* rhombohedral B₃Ga₄N₇ in R3m: PET-OMat-S (machine-learned potential) lowest zone-center optical phonon frequency (negative if imaginary) 77.40 cm-1
* orthorhombic Cd₂GeP₄Sn in Aem2: PET-OMat-S+D3(BJ) (machine-learned potential) volume per atom 23.8 Å3/atom
* tetragonal Mg₄PbS₃Se₂ in I4mm, on the lattice of PbCd4S3Se2: HSE06 calculated VBM–CBM gap 1.03 eV
* Mg2Be3Se4Te in Imm2: HSE06 volume per atom 21.5 Å3/atom
* tetragonal ordered In₀.₇₅Ga₀.₂₅N in I4̄2m: PBEsol volume per atom 14.4 Å3/atom
* orthorhombic CdGeNa₂Se₂Te₂ in Fmm2: HSE06 (remark: doubtful: it includes the strain energy of another functional's geometry) E_f -0.65 eV per atom
* cubic Mo₆PbSn in Pm3̄, +1.5% biaxial strain in the (001) plane: PBEsol near-Fermi-level density of states (DOS, window half-width ≈ 0.2 eV) 0.600 states/eV per atom, strain energy 9.706 meV atom⁻¹, direction-averaged in-plane stress σip (positive for tension) 6.183 GPa
* monoclinic C₄H₄O₂ in P2₁, at 0.5 GPa: HSE06+D3 conduction-band effective mass 1.69 m0
* trigonal Hg₆S₂SeTe₃ in P3m1: PBEsol+D3 (remark: doubtful: it includes the strain energy of another functional's geometry) E_f -0.14 eV per atom
* tetragonal AuRhTa in I4mm, -3.6% biaxial strain in the (001) plane: r2SCAN reflectivity at 589 nm 42.38 %, n at 589 nm 4.134, absorption index k at 589 nm 1.529, n at 193 nm 1.602, absorption index k at 193 nm 2.420
* CoPt2Ni3Si6 in P4mm, +0.5% uniaxial strain along [110]: PBEsol reflectivity at 589 nm 50.52 %, n at 589 nm 3.530, absorption index k at 589 nm 2.831, n at 193 nm 1.863, absorption index k at 193 nm 2.521
* orthorhombic Ag₂AuCu₅In₆Sn₂ in Fmm2, +2.4% biaxial strain in the (010) plane: PBEsol near-Fermi-level density of states (DOS, window half-width ≈ 0.4 eV) 0.309 states/eV per atom, direction-averaged in-plane stress σip (positive for tension) 2.125 GPa
* rhombohedral F₁₂HfMnTl₄ in R3̄m, at 6 GPa: LAK hole effective mass (harmonic mean over directions) 1.773 m0, maximum site-projected spin moment 2.780 μB
* monoclinic BaSiTe₃ in C2/m: PET-OMat-S (machine-learned potential) volume per atom 37.7 Å3/atom
* CO2-III in Cmce, at 2 GPa: BEEF-vdW (remark: without LO-TO splitting) highest phonon wavenumber at q = 0 (without LO–TO splitting) 2373 cm-1 [experiment: CO2 (alpha-CO2 (cubic), Pa-3): highest zone-centre phonon 2344 cm⁻¹ (film, 65 K, infrared transmission spectroscopy)]
* MnIr2Ga in Fm-3m: PBEsol volume per atom 13.6 Å3/atom
* monoclinic Cu₃F₇Ru in Cm: SevenNet-l3i5 (machine-learned potential) (remark: without LO-TO splitting) highest phonon wavenumber at q = 0 (without LO–TO splitting) 528 cm-1
* HgCoC4N4Se4 in I-4, +1.6% biaxial strain in the (001) plane: WC calculated VBM–CBM gap 0.96 eV
* orthorhombic AlGaYZn₂ in Pma2: PET-OMat-S (machine-learned potential) E_f -0.41 eV per atom
* tetragonal CuNi₂Zr₃ in P4/mmm: r2SCAN near-Fermi-level density of states (DOS, window half-width ≈ 0.2 eV) 1.143 states/eV per atom
* trigonal Se₁₀Sn₃V₂ in P3̄m1, at 8 GPa: LDA near-Fermi-level density of states (DOS, window half-width ≈ 0.4 eV) 0.436 states/eV per atom, degree of spin polarisation around EF 48.45 %, maximum site-projected spin moment 1.120 μB
* orthorhombic copper aluminium ditelluride in Pmn2₁: PBEsol (remark: without LO-TO splitting) highest phonon wavenumber at q = 0 (without LO–TO splitting) 344 cm-1
* triclinic C₃₂H₁₆B₂Co₂O₈ in P1̄, +2.4% uniaxial strain along [100]: LDA calculated VBM–CBM gap 1.65 eV
* tetragonal CoNiY₂ in P4/mmm: HSE06 calculated VBM–CBM gap 0.00 eV
* rhombohedral sodium monoxide in R3̄m: HSE06 calculated VBM–CBM gap 2.24 eV
* rhombohedral Au₂Ga₂Mg₂Zr in R3̄m: PET-MAD-S 1.6 (machine-learned potential) volume per atom 18.6 Å3/atom
* cubic Cr₂Ru in Fd3̄m, at 1.5 GPa: SCAN calculated VBM–CBM gap 0.00 eV
* Sc4NiPt3Cu4Sn4 in P-43m, +2% biaxial strain in the (001) plane: PBEsol near-Fermi-level density of states (DOS, window half-width ≈ 0.4 eV) 0.356 states/eV per atom, direction-averaged in-plane stress σip (positive for tension) 0.728 GPa
* triclinic CuMnO₂ in P1̄, -2% uniaxial strain along [100]: PBEsol volume per atom 11.1 Å3/atom [experiment: unstrained CuMnO2 (C2/m): volume 11.38 Å³/atom (diffraction)]
* inverse perovskite AlNTi₃, +3% biaxial strain in the (111) plane: r2SCAN (remark: doubtful) strain energy 15.82 meV atom⁻¹
* monoclinic Hg₂MgS₆Zn₃ in Pm: vdW-DF-C09 hole effective mass (harmonic mean over directions) 0.348 m0
* trigonal Hf₂Se₁₀TiV₂ in P3̄m1: rVV10 net magnetic moment μ 0.15 μB/atom